Calculated properties

Task: estimate the DFT-r2SCAN result for TiW2B4 in Immm.
Answer: volume 10 Å³/atom

Task: estimate the DFT-r2SCAN result for K2NaScBr6 in P21/c.
Answer: volume 31 Å³/atom

Q: What does DFT-r2SCAN give for Ba3GeO5 in P4/ncc?
A: The volume is 17 Å³/atom.

Task: estimate the DFT-r2SCAN result for IrPtSi3 in P-3m1.
Answer: volume 16 Å³/atom

Q: What does DFT-r2SCAN give for Ga5Te8 in P-42m?
A: The volume is 33 Å³/atom.

Task: estimate the DFT-r2SCAN result for dilithium sulfate in Cmcm.
Answer: volume 10 Å³/atom
When Li2SO4 (P21/c) is measured, the volume is 11.70 Å³/atom (diffraction).

Task: estimate the DFT-PBE result for Pt2Pb in Fd-3m.
Answer: volume 20 Å³/atom

Task: estimate the DFT-r2SCAN result for trilithium tantalate in P2/c.
Answer: volume 9 Å³/atom
In the lab, it shows a volume of 9.40 Å³/atom (diffraction).

Q: What does DFT-r2SCAN give for sodium wolframate in Fddd?
A: The volume is 15 Å³/atom.
As measured, Na2WO4 (Fd-3m) has a volume of 13.59 Å³/atom (298 K, diffraction).

Task: estimate the DFT-r2SCAN result for calcium orthosilicate in Pna21.
Answer: volume 12 Å³/atom
In experiments on Ca2SiO4 (P21/c), the volume is 12.24 Å³/atom (diffraction).

Task: estimate the DFT-r2SCAN result for Cu3HgGaS4 in Cm.
Answer: volume 19 Å³/atom

Q: What does DFT-PBE give for Sr2Pd2Al in Immm?
A: The volume is 25 Å³/atom.
Experiment gives Sr2Pd2Al (Fdd2) a volume of 24.52 Å³/atom (293 K, diffraction).

Task: estimate the DFT-PBEsol result for CaTb2Mg2Ni3 in Cm.
Answer: volume 20 Å³/atom

Task: estimate the DFT-r2SCAN result for C49-titanium disilicide.
Answer: volume 14 Å³/atom
When TiSi2 (Fddd) is measured, the volume is 14.14 Å³/atom (diffraction).

Q: What does DFT-r2SCAN give for HfAu3 in P63/mmc?
A: The volume is 18 Å³/atom.

Task: estimate the DFT-r2SCAN result for ThCr2Si2-type CeIr2Si2.
Answer: volume 17 Å³/atom
In experiments on CeIr2Si2 (I4/mmm), the volume is 17.00 Å³/atom (diffraction).